At the r²SCAN level, Ca₆Ti₅GeO₁₈ in P2₁/c shows a cell volume per atom of 11 Å³/atom.

According to r2SCAN+D4, ScSCl in Pmmn has a cell volume per atom of 23 Å³/atom.

According to PBE, ordered Hf₀.₅Ti₀.₅N in I4₁/amd has a cell volume per atom of 11 Å³/atom.

When BiBO3 (P21/c) is measured, the volume is 13.07 Å³/atom (diffraction). According to r²SCAN, BiBO₃ in R3̄c has a cell volume per atom of 13 Å³/atom.

At the r²SCAN level, BaSrMg2Rh in Pmmn shows a cell volume per atom of 33 Å³/atom.

At the r2SCAN+rVV10 level, CuInSnTe₄ in I4̄ shows a cell volume per atom of 32 Å³/atom.

According to r²SCAN, KGaCr₂O₈ in C2/m has a cell volume per atom of 15 Å³/atom.

At the r²SCAN level, HfZrB2 in R3m shows a cell volume per atom of 14 Å³/atom.

At the r²SCAN level, RbAu₅P₂ in R3m shows a cell volume per atom of 29 Å³/atom.

Measurements on Ag3CuS2 (I41/amd) find a volume of 18.41 Å³/atom (diffraction). At the r²SCAN level, Ag₃CuS₂ in Pmmn shows a cell volume per atom of 20 Å³/atom.

As measured, BaCu2S2 (Pnma) has a volume of 19.51 Å³/atom (diffraction). According to r²SCAN, BaCu2S2 in I4/mmm has a cell volume per atom of 19 Å³/atom.

According to r²SCAN, Na₂AuH₆ in Fm3̄m has a cell volume per atom of 11 Å³/atom.

According to r2SCAN+rVV10, Ba₂SbI in R3̄m has a cell volume per atom of 45 Å³/atom.

At the r²SCAN level, ordered Rb₀.₅Na₀.₅TaO₃ in Amm2 shows a cell volume per atom of 13 Å³/atom.

According to r²SCAN, Li₂PdH₃ in Immm has a cell volume per atom of 9 Å³/atom.

At the PBE level, CoGe in P6̄2m shows a cell volume per atom of 14 Å³/atom.

At the r²SCAN level, Rb2Cd2O3 in P21/c shows a cell volume per atom of 19 Å³/atom.

At the r²SCAN level, Mg₂In in I4₁/amd shows a cell volume per atom of 22 Å³/atom.

At the r2SCAN+rVV10 level, Cs2ZrI6 in P63mc shows a cell volume per atom of 43 Å³/atom.

According to r²SCAN, Li₂PtF in R3̄m has a cell volume per atom of 11 Å³/atom.

According to r²SCAN, CaYPS in P4/mmm has a cell volume per atom of 23 Å³/atom.

At the r²SCAN level, TcFeOsGe in F4̄3m shows a cell volume per atom of 13 Å³/atom.

According to r²SCAN, CdH in Fm3̄m has a cell volume per atom of 14 Å³/atom.

As measured, CaB2O4 (Pccn) has a volume of 10.35 Å³/atom (diffraction). According to r²SCAN, CaB₂O₄ in C2/c has a cell volume per atom of 11 Å³/atom.